Computed values

With LAK, we obtain for rhombohedral V3Mo3Sn2 (R32) an enthalpy of formation of -0.05 eV atom⁻¹.
Calculations on tetragonal ordered LaIn0.5Al0.5 (P4/mmm) with r²SCAN yield an enthalpy of formation of -0.51 eV atom⁻¹.
With r²SCAN, we obtain for monoclinic Ni2Ge3O8 (C2/m) an enthalpy of formation of -1.56 eV atom⁻¹.
Calculations on monoclinic Al3GaSnAs2Se (Cm) with r²SCAN yield an enthalpy of formation of -0.42 eV atom⁻¹.
With HSE06, we obtain for cubic ScHfRuPt (F-43m) an enthalpy of formation of -1.04 eV atom⁻¹.
Calculations on CaCdZn2Te4 (R3m) with r²SCAN yield an enthalpy of formation of -0.77 eV atom⁻¹.
Calculations on Ti3Si4C7 (R3m) with SevenNet-0 (machine-learned potential) yield an enthalpy of formation of -0.25 eV atom⁻¹.
With r²SCAN+rVV10, we obtain for orthorhombic ScNi4Ga (Cmmm) (remark: doubtful: it includes the strain energy of another functional's geometry) an enthalpy of formation of -0.45 eV atom⁻¹.
Calculations on tetragonal HgSb2 (I4122) with PET-OMat-S (machine-learned potential) yield an enthalpy of formation of 0.07 eV atom⁻¹.
Calculations on tetragonal MgMnCo2 (P4/mmm) with GGA-PBEsol yield an enthalpy of formation of 0.08 eV atom⁻¹.
Calculations on tetragonal PtZn2Ga (P4/mmm) with GGA-PBEsol yield an enthalpy of formation of -0.33 eV atom⁻¹.
With rMS-RPBEl, we obtain for CaZrSb (P4/nmm) (remark: doubtful: it includes the strain energy of another functional's geometry) an enthalpy of formation of -0.79 eV atom⁻¹.
Calculations on hexagonal HfTi2 (P-62m) with GAM yield an enthalpy of formation of 0.04 eV atom⁻¹.
With MACE-MPA-0+D3(BJ) (machine-learned potential), we obtain for tetragonal Hg2GeTe4 (I-4) an enthalpy of formation of -0.07 eV atom⁻¹.
With r²SCAN, we obtain for Hg7S5SeTe (R3m) (remark: doubtful: it includes the strain energy of another functional's geometry) an enthalpy of formation of -0.03 eV atom⁻¹.
With SCAN, we obtain for tetragonal LaTi2Zn4 (I4/mmm) (remark: doubtful: it includes the strain energy of another functional's geometry) an enthalpy of formation of -0.34 eV atom⁻¹.
Calculations on tetragonal SrMgPd6 (P4/mmm) with SOGGA yield an enthalpy of formation of -0.32 eV atom⁻¹.
Calculations on tetragonal ScInBiO2 (I4mm) with GGA-PBEsol yield an enthalpy of formation of -1.73 eV atom⁻¹.
With AM05, we obtain for hexagonal Zr4C2AsSe (P-6m2) (remark: doubtful: it includes the strain energy of another functional's geometry) an enthalpy of formation of -1.19 eV atom⁻¹.
With SevenNet-l3i5 (machine-learned potential), we obtain for tetragonal BaSnF4 (barium tin tetrafluoride) (P4/mmm) an enthalpy of formation of -3.07 eV atom⁻¹.
Calculations on tetragonal ScPt2Si2 (I4/mmm) with vdW-DF-C09 yield an enthalpy of formation of -0.91 eV atom⁻¹.
Calculations on hexagonal Mg6RhIn2 (P-62m) with MS1 yield an enthalpy of formation of -0.26 eV atom⁻¹.
Calculations on hexagonal TaCu5 (P-62m) with HSE06 yield an enthalpy of formation of 0.13 eV atom⁻¹.
Calculations on rhombohedral BaIrAs2 (R-3m) with r²SCAN+SOC yield an enthalpy of formation of -0.79 eV atom⁻¹.
With HSE06, we obtain for orthorhombic LaRuNi (Imma) (remark: doubtful: it includes the strain energy of another functional's geometry) an enthalpy of formation of -0.25 eV atom⁻¹.
Calculations on rhombohedral BaPt4O8 (R-3m) with GGA-PBEsol yield an enthalpy of formation of -0.79 eV atom⁻¹.
Calculations on CuAu-type InCuS2 with MS1 yield an enthalpy of formation of -0.47 eV atom⁻¹. Experimentally, InCuS2 (I-42d) has a formation enthalpy of -222 kJ/mol, or -0.574 eV per atom (give or take 0.034, from 902 to 1,110 K, by Knudsen-cell mass spectrometry).
With GGA-PBEsol, we obtain for orthorhombic ordered SrZn0.5Hg1.5Al2 (Amm2) an enthalpy of formation of -0.37 eV atom⁻¹.
Calculations on Ba3SrCd2S6 (Cm) with r²SCAN yield an enthalpy of formation of -1.83 eV atom⁻¹.
Calculations on tetragonal CaIrPtSi2 (I-4m2) with optB86b-vdW yield an enthalpy of formation of -0.90 eV atom⁻¹.
With r²SCAN, we obtain for W5Ti3 (P-4m2) an enthalpy of formation of 0.07 eV atom⁻¹.
With PET-OMat-S (machine-learned potential), we obtain for trigonal ZrTiMoN3 (P312) an enthalpy of formation of -1.13 eV atom⁻¹.